Computed values

TlAl7W12O48 [P1]; r2SCAN meta-GGA; shear modulus G 34 GPa; modulus of elasticity 78 GPa
CoPt [P4/nmm]; r2SCAN meta-GGA; shear modulus G 92 GPa; modulus of elasticity 245 GPa [observed: CoPt (phase not stated): Young's modulus = 196.13 GPa (tempered after quenching, partly ordered)]
TiGeF6 [P-1]; r2SCAN meta-GGA; shear modulus G 8 GPa; modulus of elasticity 18 GPa
Pr2Y3Pt2Bi [I-42m]; r2SCAN meta-GGA; shear modulus G 20 GPa; modulus of elasticity 55 GPa
NiCd4 [Im-3m]; r2SCAN meta-GGA; shear modulus G 35 GPa; modulus of elasticity 90 GPa
Ir2BeSi [P4/mmm]; DFT (PBEsol); shear modulus G 111 GPa; modulus of elasticity 295 GPa
KSc3SnS6 [P21/m]; r2SCAN+rVV10; shear modulus G 36 GPa; modulus of elasticity 89 GPa
Ca3Cr2Si3O12 [Ia-3d]; r2SCAN+U; shear modulus G 96 GPa; modulus of elasticity 239 GPa [observed: shear modulus = 92 GPa (uvarovite garnet)]
TiOsO3 [R-3]; r2SCAN+U+rVV10; shear modulus G 88 GPa; modulus of elasticity 236 GPa
La17ScZn18Si18 [P-6m2]; r2SCAN meta-GGA; shear modulus G 60 GPa; modulus of elasticity 144 GPa
Cu2CdGeO4 [C2/c]; r2SCAN meta-GGA; shear modulus G 47 GPa; modulus of elasticity 127 GPa
Ca4Sc3Ir2O4 [I4/mmm]; r2SCAN meta-GGA; shear modulus G 61 GPa; modulus of elasticity 158 GPa
NaScTi6N8 [Fm-3m]; r2SCAN meta-GGA; shear modulus G 198 GPa; modulus of elasticity 474 GPa
SrPdO3 [Pnma]; r2SCAN+rVV10; shear modulus G 70 GPa; modulus of elasticity 183 GPa
LiZn2GaO4 [Pmn21]; r2SCAN meta-GGA; shear modulus G 46 GPa; modulus of elasticity 122 GPa
Y3HO3ClF [P-3m1]; r2SCAN+rVV10; shear modulus G 34 GPa; modulus of elasticity 84 GPa
ordered Cd0.5Zn0.5S [I-42d]; r2SCAN+rVV10; shear modulus G 24 GPa; modulus of elasticity 65 GPa
EuGe39Se32S8 [P1]; r2SCAN meta-GGA; shear modulus G 11 GPa; modulus of elasticity 29 GPa
Li2Bi4I [R-3m]; r2SCAN+rVV10; shear modulus G 10 GPa; modulus of elasticity 26 GPa
CsSc2ThAsTe3 [R3m]; r2SCAN meta-GGA; shear modulus G 25 GPa; modulus of elasticity 63 GPa
BaZr4N5 [C2/m]; r2SCAN meta-GGA; shear modulus G 86 GPa; modulus of elasticity 201 GPa
Sc6Ni12Pt4Si7 [F-43m]; r2SCAN meta-GGA; shear modulus G 79 GPa; modulus of elasticity 206 GPa
LiNiF6 [R-3]; r2SCAN+U+rVV10; shear modulus G 23 GPa; modulus of elasticity 59 GPa
Sc3Zr3In2 [R-3m]; r2SCAN meta-GGA; shear modulus G 42 GPa; modulus of elasticity 108 GPa
Li2PdAl [P42/mmc]; r2SCAN meta-GGA; shear modulus G 33 GPa; modulus of elasticity 86 GPa
MgO [P63/mmc]; r2SCAN meta-GGA; shear modulus G 127 GPa; modulus of elasticity 303 GPa [observed: MgO (Fm-3m): shear modulus = 130.2 GPa (experimental value quoted from Sinogeikin and Bass), Young's modulus = 332 GPa (Kodak Irtran 5)]
K4SiSeS3 [P-43n]; r2SCAN+rVV10; shear modulus G 12 GPa; modulus of elasticity 31 GPa
AgCd2AlS4 [Pmn21]; r2SCAN+rVV10; shear modulus G 18 GPa; modulus of elasticity 48 GPa
LiMg2AsI2 [P-3m1]; r2SCAN+rVV10; shear modulus G 15 GPa; modulus of elasticity 40 GPa
Li4Lu5Zr10N20 [C2/m]; DFT (PBEsol); shear modulus G 78 GPa; modulus of elasticity 197 GPa
LaSiN2 [Cmce]; r2SCAN meta-GGA; shear modulus G 60 GPa; modulus of elasticity 157 GPa
monoclinic CuO [C2/c]; r2SCAN+U+rVV10; shear modulus G 35 GPa; modulus of elasticity 97 GPa [observed: shear modulus = 47 GPa (polycrystal, measured elastic data extrapolated to full density), Young's modulus = 125 GPa (polycrystal, measured elastic data extrapolated to full density)]